{"compound": "MgBe2Zn2S5", "space_group": "R3m", "system": "-1% biaxial strain in the (10-10) plane", "method": "mBJ", "computed Eg [eV]": 4.08}
{"compound": "MgNa2SnS4", "space_group": "P-42m", "method": "SOGGA", "remark": "doubtful", "mh* (harmonic average over directions) [mₑ]": 1.627}
{"compound": "In5C3N", "space_group": "P63mc", "method": "DFT-r2SCAN", "remark": "doubtful: the result may have an error that comes from the set-up or the analysis", "average distance from the In site to its first coordination shell [angstrom]": 2.231}
{"compound": "WMoO6", "system": "sheet, +1.6% biaxial strain in its plane", "method": "LDA+SOC", "remark": "doubtful", "CBM depth below vacuum [eV]": 6.86}
{"compound": "La6LuSe8", "space_group": "Fm-3m", "method": "DFT-r2SCAN", "volume per atom [A^3/atom]": 29.7}
{"compound": "P", "space_group": "R-3m", "method": "HSE06+BSE", "binding energy E_bind of the lowest momentum-direct exciton [eV]": 0.717, "lowest dipole-allowed exciton energy [eV]": 3.599, "589 nm refractive index with excitonic contributions included": 2.399, "measured": "P (Cmce): exciton binding = 0.0097 eV (at 12 K, by infrared magneto-reflection, on a single crystal); P (white, I-43m): refractive index = 2.144 (at 589 nm, 298 K)"}
{"compound": "C3H5Br5NNb", "space_group": "Pna21", "system": "on the lattice of C3H5Cl5NNb", "method": "rVV10", "computed lowest direct band-gap energy E_dir [eV]": 1.578}
{"compound": "LuFeNO", "space_group": "P4/mmm", "method": "OFR2", "density of states within about 0.2 eV of the Fermi energy [states/eV per atom]": 0.580, "Fermi velocity averaged over the Fermi surface [10⁵ m/s]": 2.051, "spin polarization near the Fermi level [%]": -77.91, "largest on-site spin moment [Bohr magnetons]": 3.468}
{"compound": "HfIr5Sn4", "space_group": "P4/mmm", "method": "LAK", "remark": "doubtful", "density of states within about 0.2 eV of the Fermi energy [states/eV per atom]": 0.532}
{"compound": "NbPt2", "space_group": "Fd-3m", "method": "DFT-PBEsol", "Poisson's ratio from the Hill-averaged bulk and shear moduli": 0.291, "isotropic aggregate VP [km s⁻¹]": 5.171, "transverse acoustic velocity vT in polycrystalline form [km s⁻¹]": 2.810, "Debye temperature (elastic) [K]": 368.5}
{"compound": "PdTaF6", "space_group": "Fm-3m", "system": "at 6 GPa", "method": "PET-MAD-S 1.6 (machine-learned potential)", "volume per atom [A^3/atom]": 17.6}
{"compound": "Na2Zn2BiAs", "space_group": "P-4m2", "method": "DFT-PBEsol", "lowest ω_opt(Γ) (< 0 if imaginary) [1/cm]": 49.86}
{"compound": "Co4Si5", "space_group": "I4/mmm", "method": "SevenNet-0 (machine-learned potential)", "C44 [GPa]": 85.38, "Poisson's ratio from the Hill-averaged bulk and shear moduli": 0.419, "isotropic aggregate VP [km s⁻¹]": 6.597, "transverse acoustic velocity vT in polycrystalline form [km s⁻¹]": 2.469, "Debye temperature (elastic) [K]": 377.6}
{"compound": "YNiSe3", "space_group": "Pnma", "method": "DFT-PBEsol", "D_calc [g cm⁻³]": 6.597, "mean nearest-neighbour (NN) spacing [angstrom]": 2.510, "unit-cell parameter a [angstrom]": 6.060, "lattice parameter b [angstrom]": 9.044, "lattice parameter c [angstrom]": 7.064, "Se-site bond length averaged over the 2 nearest neighbours [angstrom]": 2.439}
{"compound": "CrRuP", "space_group": "Pnma", "method": "DFT-PBEsol", "largest on-site spin moment [Bohr magnetons]": 2.347, "median of the energy distribution of optical transitions [eV]": 1.467}
{"compound": "EuZn", "space_group": "Pnma", "system": "on the lattice of EuAg", "method": "DFT-r2SCAN", "isotropic aggregate VP [km s⁻¹]": 2.544, "transverse acoustic velocity vT in polycrystalline form [km s⁻¹]": 1.313, "Debye temperature (elastic) [K]": 142.8}
{"compound": "VCu3", "space_group": "Pmmn", "method": "MACE-MPA-0 (machine-learned potential)", "bulk modulus [GPa]": 129}
{"compound": "VFeCoAg", "space_group": "Pmmm", "method": "DFT-PBEsol", "remark": "doubtful", "atomic orbital magnetic moment (most magnetic element) [Bohr magnetons]": 0.054}
{"compound": "TiSn3S4Se4", "space_group": "Pm", "system": "+1.5% uniaxial strain along [010]", "method": "DFT-HSE06", "computed lowest direct band-gap energy E_dir [eV]": 0.956}
{"compound": "LaCoSnN", "space_group": "P4/nmm", "method": "DFT-r2SCAN", "volume per atom [A^3/atom]": 18.5}
{"compound": "In4AlN4As", "space_group": "I-4m2", "method": "MACE-MPA-0 (machine-learned potential)", "C44 [GPa]": 3.65, "Poisson's ratio from the Hill-averaged bulk and shear moduli": 0.436, "hardness (Vickers, empirical estimate) [GPa]": 2.047}
{"compound": "La2Pd4GaAl3", "space_group": "P-4m2", "system": "-3.6% uniaxial strain along [001]", "method": "r2SCAN+SOC", "applied uniaxial stress (σ > 0 for tension) [GPa]": -2.284}
{"compound": "silver gallium sulfide (AgGaS2)", "space_group": "P3m1", "system": "-3% uniaxial strain along [11-20]", "method": "GLLB-SC", "mh* (harmonic average over directions) [mₑ]": 0.700}
{"compound": "calcium orthostannate (Ca2SnO4)", "space_group": "Pbam", "system": "+1.5% biaxial strain in the (010) plane", "method": "PBEsol+D3(BJ)", "volume per atom [A^3/atom]": 13.0, "measured": "unstrained Ca2SnO4 (Pbam): volume = 13.02 Å³/atom (diffraction)"}
{"compound": "Y2ScInN4", "space_group": "C2/m", "method": "DFT-HSE06", "computed lowest direct band-gap energy E_dir [eV]": 2.445}
{"compound": "BNH5F", "space_group": "Cmc21", "method": "HLE17", "E_onset (α = 10 μm⁻¹) [eV]": 9.325, "589 nm reflectivity [%]": 2.807, "n(589 nm)": 1.403, "extinction coefficient at 589 nm": 0.000, "n(193 nm)": 1.491, "extinction coefficient at 193 nm": 0.000}
{"compound": "CdZn6Se7", "space_group": "R3m", "system": "+1.5% biaxial strain in the (0001) plane, other dimensions held", "method": "DFT-HSE06", "electron band mass [mₑ]": 0.12}
{"compound": "Sn2BiSbSe5", "space_group": "Cmc21", "method": "SCAN", "remark": "doubtful: the gap is so narrow that the bands may be crossed or inverted", "computed Eg [eV]": 0.14}
{"compound": "strontium nickelate (SrNiO3)", "space_group": "P63mc", "method": "rSCAN", "computed Eg [eV]": 1.52}
{"compound": "FeMnCo2Ni8", "space_group": "P-31m", "method": "r2SCAN+rVV10", "volume per atom [A^3/atom]": 10.8}
{"compound": "Sr2Cu2SiGe3", "space_group": "Amm2", "method": "DFT-HSE06", "computed Eg [eV]": 0.00}
{"compound": "GdAg2In", "space_group": "P4/mmm", "system": "P4/mmm order with 67% unlike pairs", "method": "HISS", "density of states within about 0.4 eV of the Fermi energy [states/eV per atom]": 0.409, "spin polarization near the Fermi level [%]": 17.46, "largest on-site spin moment [Bohr magnetons]": 7.360}